Computed values

- Ba3Pd2Ge4 (C2/m): r²SCAN formation energy per atom -0.72 eV per atom
- AgCdScBr6 (P-31c): r2SCAN+rVV10 average QTAIM charge of Ag 0.58 e, average QTAIM charge of Cd 1.09 e, average QTAIM charge of Sc 1.92 e, average QTAIM charge of Br -0.60 e
- Si2NCl5 (P21/c): r2SCAN+rVV10 shifted to the HSE06 gap RI (long-wavelength limit) 1.65, high-frequency dielectric constant ε_∞ 2.72, n at 589 nm 1.67, long-wavelength refractive-index anisotropy 0.074, birefringence Δn at 589 nm 0.078, Abbe number V_d 52
- B3N3H3F3 (R-3c): r2SCAN+rVV10 rate of change of the band gap with pressure 107 meV/GPa, calculated slope of E_g versus the natural logarithm of volume -1.74 eV, calculated volume deformation potential of the minimum direct band gap -1.76 eV, incompressibility K 16.2 GPa
- Mg5In6Sn (Immm): r²SCAN DOS at the Fermi level (SOC included) 0.38 per eV per atom
- Tl3U2PuS6 (C2/m): r2SCAN+rVV10 calculated band gap 0.08 eV
- RaEuF5 (C2/c): r²SCAN electron DOS mass m_de 33 m₀, conduction band effective density of states N_c at 300 K 4.7e+21 cm⁻³, gap to the next-higher conduction band in the same spin channel 3.74 eV, hole DOS effective mass 38 m₀, effective density of states in the valence band at 300 K 5.9e+21 cm⁻³, energy offset ΔE to the next same-spin valence band 0.00 eV
- Nb6WRh (I4/mmm): r²SCAN spectral extent of optical hyperbolicity 0.00 eV, interband ε_2 averaged over 800–2500 nm 65
- C13H9Cl2N5O2S (P-1): r2SCAN+rVV10 volume 11.2 A^3/atom
- Sc2ZnGa (Fm-3m): r²SCAN (remark: metallic, and in good metals electrons carry most of the heat) κ_e (Wiedemann–Franz, 300 K) 32 W/m-K, K/G 1.61, longitudinal acoustic velocity 5.53 km s⁻¹, transverse sound velocity 3.22 km s⁻¹, Debye velocity 3.57 km s⁻¹, θ_D 402 K, κ_ph,min 0.95 W/m-K
- Yb2ZnSe4 (Fd-3m): HSE06 calculated band gap 1.18 eV
- Ag2MnSbSe4 (Pmn2_1): r2SCAN+rVV10 silver 4d density of states at the Fermi energy per eV per silver atom 0.043, manganese 3d density of states at the Fermi energy per eV per manganese atom 0.095, antimony 5s density of states at the Fermi energy per eV per antimony atom 0.17, antimony 5p density of states at the Fermi energy per eV per antimony atom 0.030, selenium 4p density of states at the Fermi energy per eV per selenium atom 0.20
- NbVRu2Sb2 (Pm): r²SCAN total magnetic moment per atom 0.00 μ_B/atom
- LaAu3Si2 (C2/m): r²SCAN DOS at the Fermi level (SOC included) 0.33 per eV per atom
- MnRh7 (Fm-3m): r²SCAN Mn 3d orbital occupancy per atom 5.5, centroid of the occupied Mn 3d PDOS (E_F = 0) -2.73 eV, Rh 4d orbital occupancy per atom 8.2, centroid of the occupied Rh 4d PDOS (E_F = 0) -2.96 eV
- Zr6PdBi2 (P-62m): r²SCAN calculated band gap 0.00 eV
- LaAu4Al8Ge (I4/mmm): r²SCAN DOS at the Fermi level (SOC included) 0.24 per eV per atom
- RaCrP2O7 (P-1): r2SCAN+U shifted to the HSE06 gap direct absorption edge (α = 1 μm⁻¹) 4.78 eV, calculated absorption threshold measured from the band-gap energy 0.09 eV, direct absorption edge (α = 10 μm⁻¹) 7.68 eV, 589 nm absorption coefficient due to k-conserving transitions 0.00 per μm, maximum theoretical PV efficiency for a 0.5-micrometer-thick absorber (direct absorption only) 0.0 %
- SrSeO4 (I41/amd): r2SCAN + SOC valence-band spin splitting 0.00 meV, valence-band spin-splitting coefficient α 0.00 eV Å, conduction band spin-splitting energy 0.00 meV, spin-splitting strength α in the conduction band 0.00 eV Å
- Ba2SrIrO6 (Fm-3m): r²SCAN volume 15.7 A^3/atom; vs expt.: Ba2SrIrO6 (R-3m): volume 15.63 Å³/atom (298 K, diffraction)
- TiVAl (P63/mmc): r²SCAN NN V–Al separation 2.58 Å, d_NN(Ti–Ti) 2.71 Å
- KCaCrO4 (P2_1/m): r2SCAN+U absolute difference between majority- and minority-spin VBM energies 2.30 eV, energy separation between the spin-up and spin-down conduction band minima 0.81 eV
- NaAlF4 (Cmcm): r²SCAN electron DOS mass m_de 0.58 m₀, conduction band effective density of states N_c at 300 K 1.1e+19 cm⁻³, energy separation to the next conduction band 2.65 eV, effective mass of a hole (m*_h) 3.6 m₀, hole DOS effective mass 8.8 m₀, effective density of states in the valence band at 300 K 6.5e+20 cm⁻³
- ScRuCuZn (Pmmm): r²SCAN formation energy per atom -0.33 eV per atom
- ZrTi3Pd12 (P4/mmm): r²SCAN Zr 4d orbital occupancy per atom 2.8, centroid of the occupied Zr 4d PDOS (E_F = 0) -3.87 eV, Ti 3d orbital occupancy per atom 2.7, centroid of the occupied Ti 3d PDOS (E_F = 0) -3.11 eV, Pd 4d orbital occupancy per atom 9.3, centroid of the occupied Pd 4d PDOS (E_F = 0) -3.88 eV
- CsLuAgTe3 (Cmcm): r2SCAN+rVV10 unscreened free-carrier plasma energy ħω_p 2.17 eV, minimum unscreened ħω_p over polarizations 0.24 eV, lowest-energy plasmon 11.05 eV, fraction of incident sunlight absorbed by an opaque specimen 71 %, visible light transmittance of a 10 nm film 90 %, spectral extent of optical hyperbolicity 0.63 eV
- Ni5Sb2 (C2/m): r²SCAN unscreened free-carrier plasma energy ħω_p 4.29 eV, minimum unscreened ħω_p over polarizations 3.84 eV, −ε′/ε″ (633 nm) 0.32, fraction of incident sunlight absorbed by an opaque specimen 41 %, visible light transmittance of a 10 nm film 37 %, interband ε_2 averaged over 800–2500 nm 29
- MnRhSb6 (C2/m): r2SCAN+rVV10 total magnetic moment per atom 0.00 μ_B/atom
- AgWO4 (P2/c): r²SCAN valence-band hole effective mass at an angle of 9° to the reciprocal axis a* 1.2 m₀, hole effective mass along b 2.9 m₀, effective mass of holes at 9° to the c-axis 5.1 m₀
- KAlGe3O8 (Cm): r²SCAN calculated band gap 3.96 eV
- InGa4I5 (Immm): HSE06 calculated band gap 1.57 eV
- Zr4TiSiSb2 (I4/mcm): r²SCAN plasma frequency 2.35 eV, rms electron group velocity at E_F 2.49 ×10⁵ m/s, ρ_0λ product 24.6 ×10⁻¹⁶ Ω m², lowest Drude plasma frequency 1.89 eV, highest plasma frequency ω_p in any direction 3.06 eV, ρ × λ (best axis) 15.4 ×10⁻¹⁶ Ω m²